crystal, symmetry, case, experiment, functional, result
Ag2P2Se7, C2/m, -, -, PBEsol, density of states within about 0.4 eV of the Fermi level 0.700 states/eV per atom
Fe5Co2Ni, "P42/mmc, No. 131", -, -, r2SCAN, density of states within about 0.4 eV of the Fermi level 0.566 states/eV per atom; spin polarisation near the Fermi level -54.40 %; largest spin moment on one atom 2.935 μB
FeGa4Al, "I4/mcm, No. 140", -, -, WC, density of states within about 0.4 eV of the Fermi level 0.600 states/eV per atom; spin polarisation near the Fermi level -14.97 %; largest spin moment on one atom 0.457 μB
FeCr2S4, "Fd-3m, No. 227", +0.5% [001] uniaxial strain, "FeCr2S4 (Fd-3m): ordered moment = 3.69 μB (for Fe, at 4 K, by neutron diffraction, on a powder)", r2SCAN, density of states within about 0.4 eV of the Fermi level 0.361 states/eV per atom; spin polarisation near the Fermi level 96.17 %; largest spin moment on one atom 3.204 μB